## SrCuO2 (space group Cmcm)
HSE06 results
total magnetic moment per atom: 0.25 μB per atom

## Fe2Sb2Sr (space group P-3m1, trigonal)
LDA results
total magnetic moment per atom: 0.84 μB per atom

## Heusler Co2FeSi, -3.6% uniaxial strain along [001], other dimensions held
HSEsol results
total magnetic moment per atom: 1.50 μB per atom
observed: unstrained Co2FeSi (Heusler L2_1, Fm-3m): saturation moment per atom = 1.5 μB (low temperature magnetometry)

## Ag2CoO4Si (space group I-42m, tetragonal)
N12 results
total magnetic moment per atom: 0.38 μB per atom

## Cu2Ti3Zn (space group P4/mmm, tetragonal), on the lattice of Sc3Cu2Zn
HSE06 results
total magnetic moment per atom: 0.57 μB per atom

## Mg2O8V3 (space group P63mc, hexagonal)
r2SCAN results
total magnetic moment per atom: 0.23 μB per atom

## FeGa2Se4 (space group P-42m, tetragonal)
PBEsol results
remark: not the ground state
total magnetic moment per atom: 0.57 μB per atom

## CrSe2Ti (space group P-31m, trigonal)
r2SCAN results
remark: doubtful
total magnetic moment per atom: 0.61 μB per atom

## F6MoNi (space group R-3, rhombohedral)
r2SCAN+rVV10 results
total magnetic moment per atom: 0.00 μB per atom

## MoO6TaV2 (space group R3, rhombohedral), at 5 GPa
WC results
remark: doubtful
total magnetic moment per atom: 0.30 μB per atom

## CaNi4O8 (space group R-3m, rhombohedral), +1% biaxial strain in the (0001) plane
PBEsol results
total magnetic moment per atom: 0.14 μB per atom

## FeNaO3 (space group R-3, rhombohedral)
PBEsol results
total magnetic moment per atom: 0.00 μB per atom

## Au2CoInPd (space group P3m1, trigonal)
WC results
remark: not the ground state
total magnetic moment per atom: 0.40 μB per atom

## F6RhSr (space group R-3, rhombohedral), on the lattice of CaRhF6
vdW-DF-cx results
total magnetic moment per atom: 0.12 μB per atom

## SiRu2O6 (space group P-31m)
r2SCAN results
total magnetic moment per atom: 0.22 μB per atom

## FMnS (space group P3m1, trigonal)
HSE06 results
remark: not the ground state
total magnetic moment per atom: 1.33 μB per atom

## C2CuN2S2 (space group C2/m, monoclinic)
HSE06 results
total magnetic moment per atom: 0.14 μB per atom

## AuRh (space group I41/amd, tetragonal)
HISS results
total magnetic moment per atom: 0.69 μB per atom

## AlMn (space group Pm-3m, cubic), +2% biaxial strain in the (111) plane
r2SCAN results
total magnetic moment per atom: 1.68 μB per atom

## D03 Fe3Si, -3.6% uniaxial strain along [110], other dimensions held
HSE06 results
total magnetic moment per atom: 1.98 μB per atom
observed: unstrained Fe3Si (Fm-3m): saturation moment per atom = 1.2 μB (saturation magnetization)

## CoLaNiP2 (space group I-4m2, tetragonal), +2% biaxial strain in the (001) plane, other dimensions held
r2SCAN results
total magnetic moment per atom: 0.36 μB per atom

## Ag3DyGa2 (space group P6/mmm, hexagonal), on the lattice of DyCu3Ga2
PBEsol+SOC results
total magnetic moment per atom: 0.79 μB per atom

## CoNi3 (space group R-3m), +2.4% biaxial strain in the (0001) plane
LDA results
total magnetic moment per atom: 0.87 μB per atom
observed: unstrained CoNi3 (Fm-3m): saturation moment per atom = 0.9 μB (extrapolated to 0 K and infinite field, magnetic induction)

## HfS3Se5V3 (space group Pm, monoclinic)
r2SCAN results
total magnetic moment per atom: 0.27 μB per atom

## ilmenite-type GeMnO3 (space group R-3, rhombohedral)
vdW-DF2 results
total magnetic moment per atom: 0.00 μB per atom

## F6NbV (space group I4/mmm, tetragonal)
HISS results
total magnetic moment per atom: 0.00 μB per atom

## η-Mn3N2
HSE06 results
total magnetic moment per atom: 0.00 μB per atom

## O6RuSr2Ti (space group I4/m, tetragonal), at 20 GPa
r2SCAN results
total magnetic moment per atom: 0.20 μB per atom

## Br4Co3F4Ni (space group Cm, monoclinic)
HISS results
total magnetic moment per atom: 0.92 μB per atom

## CoMnNiPt (space group Pmmm, orthorhombic), -1.5% biaxial strain in the (001) plane
HSE06 results
total magnetic moment per atom: 1.88 μB per atom

## L10 MnPd
HSE06 results
total magnetic moment per atom: 0.00 μB per atom

## Mn2As (space group P4/nmm), +3% uniaxial strain along [100]
LDA results
total magnetic moment per atom: 1.80 μB per atom